| Formula | Space group | System | Theory | Remark | Result | lab value |
|---|---|---|---|---|---|---|
| trigonal LuMn2Sb2 | P-3m1, trigonal | - | HSE06 hybrid DFT | - | magnetization M 0.00 Bohr magnetons per atom | - |
| trigonal ZrMoN | P31m, trigonal | - | GGA-PBEsol | - | N(E) within ~0.2 eV of E_F 0.366 states/eV per atom; VRH shear modulus G 137.7 GPa; E_VRH 349.0 GPa; single-crystal elastic constant C11 435.1 GPa; single-crystal elastic constant C12 124.9 GPa; single-crystal elastic constant C13 178.7 GPa | - |
| orthorhombic CaMgRh2C2 | Fmmm, orthorhombic | lattice fixed to that of CaMgRh2N2 | r2SCAN meta-GGA | - | lowest zone-center optical phonon frequency (negative if imaginary) -46.23 cm⁻¹ | - |
| Ba2BiNbO6 | R-3 | -1% biaxial strain in the (0001) plane | r2SCAN meta-GGA | - | (0001) out-of-plane strain 1.078 % | - |
| tetragonal W4Ru | I4/mmm, tetragonal | - | r2SCAN meta-GGA | - | enthalpy of formation 0.18 eV atom⁻¹ | - |
| hexagonal magnesium boron nitride | P63/m, hexagonal | - | PET-OMAD-S (machine-learned potential) | - | lowest zone-center optical phonon frequency (negative if imaginary) 229.4 cm⁻¹; mean phonon thermal conductivity κ_ph at a temperature of 300 K 13.90 W/(m·K); phonon thermal conductivity perpendicular to the c-axis at 300 K 12.81 W/(m·K); lattice thermal conductivity κ_L along c at 300 K 16.08 W/(m·K); orientation-averaged phonon thermal conductivity at 300 K for isotopically pure material 14.30 W/(m·K) | - |
| tetragonal gadolinium oxyfluoride | P4/nmm, tetragonal | - | r2SCAN meta-GGA | - | magnetization M 2.33 Bohr magnetons per atom | - |
| MgZr2Sn | P4/mmm | - | OFR2 | - | enthalpy of formation -0.34 eV atom⁻¹ | - |
| orthorhombic HgZn2S2Se | Imm2, orthorhombic | - | HSE06 hybrid DFT | - | calculated direct gap E_g,dir 1.538 eV | - |
| SrYIn4 | I-4m2 | - | DFT-LDA | - | enthalpy of formation -0.39 eV atom⁻¹ | - |
| orthorhombic ordered FrBr0.75I0.25 | Cmmm, orthorhombic | - | r2SCAN meta-GGA | - | a 10.74 Å; b 15.19 Å; lattice constant c 5.367 Å; D_calc 4.774 g/cc; average distance from each atom to its closest neighbor 3.753 Å | - |
| β-Ga2O3 | C2/m | - | DFT-LDA | - | calculated band gap 2.46 eV | band gap = 4.7 eV (beta (monoclinic), XPS O 1s energy loss) |
| Ta2MoPd | P4/mmm | - | r2SCAN meta-GGA | - | N(E) within ~0.2 eV of E_F 0.790 states/eV per atom; Fermi-surface average of v_F 4.373 10⁵ m/s; directionally averaged bare plasma frequency 5.336 eV; in-plane Drude plasma frequency 5.045 eV; intraband plasma frequency ω_p (E ∥ c) 5.874 eV; mean ρ_0 × λ over crystal directions 8.843 10⁻¹⁶ Ω m² | - |
| orthorhombic AlB4N5 | Imm2, orthorhombic | - | r2SCAN meta-GGA | - | enthalpy of formation -1.22 eV atom⁻¹ | - |
| rhombohedral ordered Zr0.5Ti0.5Sb | R-3m, rhombohedral | - | r2SCAN meta-GGA | - | enthalpy of formation -0.54 eV atom⁻¹ | - |
| monoclinic Ag2HgGeSe3Te | Cm, monoclinic | at p = 4 GPa | HSE12 | - | calculated direct gap E_g,dir 0.880 eV | - |
| tetragonal BaRuIrAs2 | I-4m2, tetragonal | - | PET-OMAD-S (machine-learned potential) | - | volume per atom 21.0 Å³/atom | - |
| monoclinic titania | C2/m, monoclinic | lattice fixed to that of HfO2 | LDA (VWN) | - | calculated band gap 1.98 eV | unstrained TiO2 (phase not stated): band gap = 3.0 eV (bulk) |
| Zr2Ti2PbSb | I4mm | - | MACE-MPA-0 (machine-learned potential) | - | enthalpy of formation -0.40 eV atom⁻¹ | - |
| rhombohedral ordered Zn2NBr0.5I0.5 | R-3m, rhombohedral | - | PET-MAD-S 1.6 (machine-learned potential) | - | lowest zone-center optical phonon frequency (negative if imaginary) -42.42 cm⁻¹ | - |
| monoclinic HfWS2Se2 | C2/m, monoclinic | lattice fixed to that of HfTiS2Se2 | rVV10 | without LO-TO splitting | top zone-centre optical mode 304 cm⁻¹ | - |
| orthorhombic vanadium monohydride | Cccm, orthorhombic | lattice fixed to that of TaH | vdW-DF3-opt2 | - | N(E) within ~0.2 eV of E_F 0.497 states/eV per atom; Fermi-surface average of v_F 3.108 10⁵ m/s | - |
| tetragonal AuInTe2 | I-42d, tetragonal | - | optB88-vdW | without LO-TO splitting | top zone-centre optical mode 164 cm⁻¹ | - |
| monoclinic AuMnO2 | C2/m, monoclinic | - | GGA-PBEsol | not the ground state | volume per atom 12.2 Å³/atom | - |